Crystal & Space group & Case & Method & Remark & Result & experiment \\
\hline
IrMnO4 & I41md, no. 109 & (100) slab & DFT-r2SCAN & - & γ_surf 1.42 J m⁻² & - \\
V4SrO9 & P4/n, no. 85 & - & DFT-HSE06 & - & calculated minimum direct band gap 3.99 eV & - \\
PbZr4C3 & R-3m, no. 166 & - & DFT-r2SCAN & - & E_f -0.90 eV per atom & - \\
GaFe7 & I4/mmm, no. 139 & - & r2SCAN, quasi-harmonic to first order & - & αV/3 at room temperature (r2SCAN) 12.8 10⁻⁶/K; mean linear CTE (300–1000 K, r2SCAN) 13.9 10⁻⁶/K; thermodynamic Gruneisen parameter γth at room temperature from the r2SCAN meta-GGA 1.92; thermal pressure coefficient αK_T at room temperature calculated with r²SCAN 6.17 MPa/K & - \\
Zn2HgMgSe4 & I-42m, no. 121 & - & DFT-HSE06 & - & calculated E_gap 1.94 eV & - \\
ScBa3B9O18 & P63/m, no. 176 & - & DFT-HSE06 & - & calculated E_gap 7.33 eV & - \\
PtSr2O3 & Immm, no. 71 & - & DFT-r2SCAN & - & shear modulus G 64 GPa; Young modulus 162 GPa & - \\
ZnNiDy4 & F-43m, no. 216 & (311) slab, spin polarization neglected & DFT-r2SCAN & - & γ_surf 1.19 J m⁻² & - \\
TiPN3 & C2/c, no. 15 & spin polarization neglected & DFT-r2SCAN & - & E_f -1.10 eV per atom & - \\
BaSiP2O8 & C2/m, no. 12 & - & DFT-HSE06 & - & calculated minimum direct band gap 7.47 eV & - \\
Li3OBr & P63/mmc, no. 194 & - & DFT-HSE06 & - & calculated E_gap 3.15 eV & - \\
Ti4CuBi2 & I4/mcm & - & DFT-r2SCAN & - & shear modulus G 47 GPa; Young modulus 120 GPa & - \\
alpha-Si3N4 & - & - & DFT-HSE06 & - & calculated minimum direct band gap 6.21 eV & optical gap = 5.6 eV (powder, diffuse reflectance edge) \\
Al2ZnSe2S2 & C2, no. 5 & (110) slab & r2SCAN+rVV10 & may be polar & γ_surf 0.70 J m⁻² & - \\
CdBaPF & P4/nmm, no. 129 & - & r2SCAN+rVV10 & - & density ρ 5.64 g/cc; ΔE vs. competing phases -18 meV per atom; cohesive energy per atom 4.07 eV per atom & - \\
spinel ZnIn2O4 & Fd-3m & - & a learned potential, at 300 K with vibrations, on a structure that the potential relaxed and DFT didn't & - & V(300 K) from an ML potential including phonons 12.62 Å^3/atom & - \\